Computed values

LaPd4Ag (F-43m) by DFT-r2SCAN -> volume 18.4 Å³/atom
caesium uranate (Cs2UO4) (I4/mmm), +2.25% biaxial strain in the (001) plane by DFT-r2SCAN -> volume 21.3 Å³/atom
Rh5Al3 (Cmmm), +0.5% biaxial strain in the (001) plane by DFT-r2SCAN -> volume 13.6 Å³/atom
CsPuCO5 (P63/mmc) by DFT-PBEsol -> volume 16.7 Å³/atom
barium metaniobate (BaNb2O6) (Pmma) by GAM -> volume 14.5 Å³/atom; vs observed: BaNb2O6 (P21/c): volume 13.86 Å³/atom (diffraction)
Ga2Al2As3Sb (P3m1) by GFN1-xTB (tight binding) -> volume 24.0 Å³/atom
Mg3TeSe2 (Immm), +1% biaxial strain in the (010) plane by PET-OMat-S (machine-learned potential) -> volume 23.2 Å³/atom
Sn3SSe3Te2 (P3m1), P3m1 order with 25% unlike pairs by rev-vdW-DF2 -> volume 27.5 Å³/atom
Ti2PtNiGe2 (R3m) by MACE-MPA-0 (machine-learned potential) -> volume 16.7 Å³/atom
NiAsO2 (P1), no spin by DFT-PBEsol -> volume 12.4 Å³/atom
InAl3Sb3As (P3m1), +2% biaxial strain in the (11-20) plane by PET-MAD-S 1.6 (machine-learned potential) -> volume 29.8 Å³/atom
zirconium monogermanide (ZrGe) (P6_3/mmc), started as wurtzite by PET-OMAD-S (machine-learned potential) -> volume 24.7 Å³/atom